Computed values

| formula | symmetry | system | functional | remark | top zone-centre optical mode [cm^-1] | measured |
|---|---|---|---|---|---|---|
| ZnGeN2 | #160 | at 3 gigapascals | DFT-PBEsol | without LO-TO splitting | 794 | ZnGeN2 (Pna21) at ambient pressure: highest zone-centre phonon = 785.9 cm⁻¹ (single crystal, polarized micro-Raman) |
| gallium sulfide (GaS) | - | isolated sheet, under an in-plane biaxial strain of +4.8% | DFT-r2SCAN | without LO-TO splitting | 340 | - |
| lithium chloride (LiCl) | #186 | biaxially strained by -0.8% in the (0001) plane | DFT-PBEsol | without LO-TO splitting | 387 | LiCl (Fm-3m): highest zone-centre phonon = 201 cm⁻¹ (film, far-infrared transmission) |
| Al5Ga3 intermetallic | #12 | - | PET-OMAD-S (machine-learned potential) | doubtful; without LO-TO splitting | 307 | - |
| MoReP2 | P-3m1 | - | DFT-PBE | without LO-TO splitting | 440 | - |
| magnesium zinc oxide (Mg3ZnO4) | #65 | biaxially strained by -3% in the (001) plane | PBEsol+D3(BJ) | without LO-TO splitting | 610 | - |
| Fe2PtNi9 intermetallic | #123 | - | EAM (force field) | without LO-TO splitting | 309 | - |
| silver aluminum gold antimonide (Ag3Al3AuSb) | #25 | - | PET-OMAD-S (machine-learned potential) | without LO-TO splitting | 253 | - |
| As2Se5 | #43 | - | rev-vdW-DF2 | doubtful: it relaxed to a cell whose proportions differ from the given one's by over 8%; without LO-TO splitting | 266 | - |
| gallium nitride (GaN) | #225 | at the lattice parameters of AlN | DFT-PBEsol | without LO-TO splitting | 403 | unstrained GaN (F-43m): highest zone-centre phonon = 552 cm⁻¹ |
| InGaAlSb3 | P3m1 | - | DFT-PBE | without LO-TO splitting | 302 | - |
| Cu2Al3 intermetallic | #164 | - | EAM (force field) | without LO-TO splitting | 300 | - |
| HgSiNBi | #156 | - | DFT-PBE | without LO-TO splitting | 782 | - |
| In3NPAs | #44 | - | DFT-r2SCAN | without LO-TO splitting | 409 | - |
| β-NiZn | Pm-3m | -1.2% uniaxial strain along [001] | DFT-r2SCAN | without LO-TO splitting | 251 | - |
| InTe | - | sheet | SevenNet-0 (machine-learned potential) | without LO-TO splitting | 194 | - |
| Ti2TaCu3 intermetallic | #156 | - | EAM (force field) | without LO-TO splitting | 269 | - |
| NiIn2 intermetallic | #164 | - | PET-OMat-S (machine-learned potential) | without LO-TO splitting | 201 | - |
| Mo2SSe2Te | P3m1 | at 4 GPa | PET-OMAD-S+D3(BJ) (machine-learned potential) | without LO-TO splitting | 434 | - |
| tungsten molybdenum telluride (WMoTe4) | #187 | biaxially strained by -1.5% in the (0001) plane | rev-vdW-DF2 | without LO-TO splitting | 285 | - |
| YSn3 intermetallic | #221 | - | DFT (LDA) | without LO-TO splitting | 156 | - |
| AgTe | F-43m | - | PET-MAD-S 1.6 (machine-learned potential) | without LO-TO splitting | 145 | - |
| tungsten phosphide (WP) | #187 | - | PET-OMat-S (machine-learned potential) | without LO-TO splitting | 389 | - |
| lithium lanthanum tin phosphide (LiLaSnP2) | #47 | - | PET-OMAD-S (machine-learned potential) | without LO-TO splitting | 322 | - |
| PtAgIr3 | R3m | - | PET-OMAD-S (machine-learned potential) | without LO-TO splitting | 202 | - |
| MgMnSeTe | #25 | - | PET-OMat-S (machine-learned potential) | not the ground state; without LO-TO splitting | 258 | - |
| hafnium zirconium titanium nitride (HfZrTi2N4) | #160 | - | PET-OMAD-S (machine-learned potential) | without LO-TO splitting | 581 | - |
| Ge2SSe | - | isolated sheet, under an in-plane biaxial strain of +0.5% | DFT-PBEsol | without LO-TO splitting | 313 | - |
| bismuth telluride (Bi2Te3) | - | isolated sheet | DFT-PBE | without LO-TO splitting | 142 | - |
| Se | #152 | - | DFT (LDA) | without LO-TO splitting | 198 | Se (trigonal, P3121): highest zone-centre phonon = 29.5 meV (A1 mode, Raman) |
| cubic SrTiO3 | Pm-3m | +2% uniaxial strain along [001] | optB88-vdW | without LO-TO splitting | 530 | unstrained SrTiO3 (cubic perovskite, Pm-3m): highest zone-centre phonon = 546 cm⁻¹ (earlier experimental reports) |
| indium yttrium aluminum nitride (InY2AlN4) | #115 | - | MACE-MPA-0 (machine-learned potential) | without LO-TO splitting | 673 | - |